Formula; Symmetry; Case; Functional; Remark; Result; measured
CoLiSnTi; #216; -; HSE06 hybrid DFT; -; "calculated smallest direct gap 2.133 eV; direction-averaged hole mass mh (harmonic mean) 1.079 m₀; shear modulus (VRH average) 78.89 GPa; modulus of elasticity (Hill average) 198.6 GPa; c11 232.3 GPa; c12 89.67 GPa"; -
C₈H₁₀; #14; external pressure of 4 GPa; HSE06+BSE; -; "binding energy of the first direct exciton 1.353 eV; n(589 nm) with excitonic effects 1.923"; -
Al₄GeS₁₀Si; #1; -; r2SCAN meta-GGA; doubtful; direction-averaged hole mass mh (harmonic mean) 1.173 m₀; -
C₅HfNb₄; #166; -; DFT (PBEsol); -; DOS near EF (about ±0.2 eV) 0.281 states/eV per atom; -
Co₈MoTi₂W; #156; -; DFT (PBEsol); -; atomic volume 12 Å³ per atom; -
InAl2B2As5; P1; P1 order with 50% unlike pairs; MN15; doubtful: it includes the strain energy of another functional's geometry; ΔE relative to the Cm ordered structure (37% unlike pairs) 11.59 meV per atom; -
C₂CuN₃; #63; +3.6% [001]/[100] shear strain; PBEsol+D3(BJ); doubtful; direction-averaged hole mass mh (harmonic mean) 0.966 m₀; -
MnNi5Cu6; Immm; -; DFT (PBEsol); -; "longitudinal wave velocity of the polycrystalline aggregate 5.535 km/s; vt (polycrystal) 2.756 km/s; Debye temperature from elastic wave velocities 414.1 K"; -
InNi₃S₂Sn; #166; +1.5% equibiaxial strain in (0001); PET-MAD-S 1.6 (machine-learned potential); -; "energy difference ΔE with respect to the unstrained lattice 3.051 meV per atom; avg. in-plane stress (+ = tension) 1.984 GPa"; -
Cu₃GaPd₄; #47; -; DFT-LDA; -; DOS near EF (about ±0.4 eV) 0.266 states/eV per atom; -
CrMoN₄V₂; #164; -; r2SCAN meta-GGA; -; "unit cell dimension a 2.755 angstrom; c-axis lattice parameter 10.69 angstrom; mass density 7.226 g/cm³; avg. NN distance rNN 2.062 angstrom; shortest V–neighbor distance in the first coordination shell 2.048 angstrom; maximum distance from V to its first-shell neighbors 2.049 angstrom"; -
Ba2DyBiO6; Fm-3m; at 4 GPa; DFT (PBEsol); -; atomic volume 15 Å³ per atom; Ba2DyBiO6 (Fm-3m) at ambient pressure: volume 15.81 Å³/atom (diffraction)
Ag₂MgSeSnTe₃; #38; ordered, space group Cm, 42% unlike pairs; HSE06 hybrid DFT; doubtful: it includes the strain energy of another functional's geometry; ΔE relative to the Cm ordered structure (50% unlike pairs) 6.912 meV per atom; -
Al₅FePdSr; #44; -; r2SCAN meta-GGA; -; formation energy per atom -0.4 eV/atom; -
AsS₃Sc₃; #8; -; HSE06 hybrid DFT; -; atomic volume 29 Å³ per atom; -
Co₂Cu₄MnPt; #42; -; MACE-MPA-0 (machine-learned potential); -; K0 148 GPa; -
4Hc-Se₂Ta; #186; -; vdW-DF2; -; calculated bandgap 0.0 eV; Se2Ta (2H, P63/mmc): band gap 0 eV (a metal, no gap)
InIr₂Y; #194; uniaxially strained by +4.5% along [1-100]; DFT (PBEsol); -; calculated bandgap 0.0 eV; -
Co₄SnU; #216; uniaxially strained by +1% along [111]; HISS; -; calculated bandgap 0.0 eV; -
HfPd9Ga2; P4/mmm; on the lattice of HfPd9Sn2; r2SCAN meta-GGA; -; "avg. NN distance rNN 2.792 angstrom; average distance from the Ga site to its 12 nearest neighbors 2.821 angstrom"; -
CaP2O4; I4/mmm; -; SCAN; -; atomic volume 12 Å³ per atom; -
Lu₂Ni₂Zn; #71; uniaxially strained by -3% along [100]; HSE06 hybrid DFT; -; calculated bandgap 0.0 eV; -
CoRhTiZn; #216; -; WC; -; "DOS near EF (about ±0.2 eV) 0.200 states/eV per atom; Fermi velocity averaged over the Fermi surface 3.729 10⁵ m/s"; -
H₃O₄P; #8; -; rev-vdW-DF2; doubtful; direction-averaged hole mass mh (harmonic mean) 2.800 m₀; -
Al₇P₅Sb₂; #160; -; GFN1-xTB (tight binding); -; atomic volume 22 Å³ per atom; -
CrMn₂; #227; keeping the WMn₂ lattice; MS2; doubtful; calculated bandgap 0.0 eV; -
Mn₃MoTe₈; #166; -; BEEF-vdW; doubtful: it includes the strain energy of another functional's geometry; formation energy per atom -0.1 eV/atom; -
Mg3Zn4Se7; R3m; -; HSE06 hybrid DFT; -; atomic volume 24 Å³ per atom; -
Pt₃V₂; #71; -3% equibiaxial strain in (100); MACE-MPA-0 (machine-learned potential); -; "energy difference ΔE with respect to the unstrained lattice 37.28 meV per atom; avg. in-plane stress (+ = tension) -13.52 GPa"; -
BaCu₃O₄; #65; uniaxially strained by +1.5% along [001]; DFT (PBEsol); -; atomic volume 15 Å³ per atom; unstrained BaCu3O4 (Cmmm): volume 14.97 Å³/atom (diffraction)
Mn3AgAl4; Pmmm; -; MS-B86bl; -; magnetic moment per atom 0.9 μ_B/atom; -
S₄Te₂Ti₂V; #156; keeping the W₂VS₄Te₂ lattice; r2SCAN+D3(BJ); -; "DOS near EF (about ±0.2 eV) 0.428 states/eV per atom; spin polarization near EF -23.54 %; max. atomic spin moment ms 0.974 μB"; -